| Formula | Symmetry | System | Functional | Mean atomic volume [Å^3/atom] | lab value |
|---|---|---|---|---|---|
| I6LiLuNa2 | C2, monoclinic | - | r²SCAN | 38.5 | - |
| Ba2FeO3 | P2_1/c, monoclinic | - | r2SCAN+U | 19.4 | - |
| C2N2S | Cmce, orthorhombic | - | r2SCAN+D4 | 19.6 | C2N2S (Pbca): volume 18.88 Å³/atom (diffraction) |
| Ga3Y2 | Fdd2, orthorhombic | - | GGA-PBE | 21.7 | - |
| AcCuNb2O7 | I-4m2 | - | r²SCAN | 13.5 | - |
| K2SiSn | C2/c, monoclinic | - | r²SCAN | 35.6 | - |
| CoCs2MnO4 | I-4, tetragonal | - | r²SCAN | 18.1 | - |
| Na5Fe3Ru2O10 | C2/m | - | r²SCAN | 10.6 | - |
| C2H7As | Cmc21 | - | r2SCAN+D4 | 11.2 | - |
| CuS2Ta | Pnma, orthorhombic | - | r²SCAN | 16.4 | - |
| CuLa2O6Tc | P2_1/c, monoclinic | - | r2SCAN+rVV10 | 12.5 | - |
| BaCdOTe | P6_3mc, hexagonal | - | HSEsol | 27.3 | - |
| CuFeO5P | C2/c, monoclinic | - | r2SCANh | 10.7 | CuFeO5P (Pnma): volume 10.77 Å³/atom (diffraction) |
| AlCaO5Ta | C2/c, monoclinic | - | GGA-PBE | 13.0 | AlCaO5Ta (P21/c): volume 12.47 Å³/atom (170 K, diffraction) |
| Ba7CaFeY | P-3m1, trigonal | - | r²SCAN | 54.0 | - |
| Ta2BeB6 | P6/mmm | - | r²SCAN | 8.6 | - |
| CuOsZr2 | Fm-3m, cubic | - | r²SCAN | 17.5 | - |
| CrCu2O5 | C2/c, monoclinic | - | r2SCAN+U | 11.4 | - |
| TlCuFe2S4 | P4122 | - | r2SCAN+rVV10 | 22.8 | - |
| corundum-type Mg4O9Ta2 | P-3c1, trigonal | - | r²SCAN | 10.8 | volume 10.82 Å³/atom (diffraction) |
| CsVO2S | Pbcm | - | GGA-PBE | 29.3 | - |
| F3MoO2Rb | Imma, orthorhombic | - | r2SCAN+rVV10 | 16.3 | - |
| Bi2Li3NaRh2 | P-4m2, tetragonal | - | r²SCAN | 17.3 | - |
| Al7Ti6 | R-3m, rhombohedral | - | r²SCAN | 16.1 | - |
| Al3MgNi4 | R-3m, rhombohedral | - | r²SCAN | 12.1 | - |
| FeLi2O4Sn | C2/c, monoclinic | - | r2SCAN+U | 10.2 | - |
| LaO4P | P6_422, hexagonal | - | GGA-PBE | 16.6 | LaO4P (P21/c): volume 12.74 Å³/atom (diffraction) |
| AlHf3N | Cmcm, orthorhombic | - | r2SCAN+rVV10 | 16.5 | - |
| Al4Cu3O12Sc | Im-3, cubic | - | r²SCAN | 8.8 | - |
| VOsSi | Pnma | no spin | r²SCAN | 13.7 | - |
| O4SiV2 | Fd-3m, cubic | - | r2SCAN+U | 10.0 | - |
| In2WO6 | Pbcn | - | r²SCAN | 12.1 | - |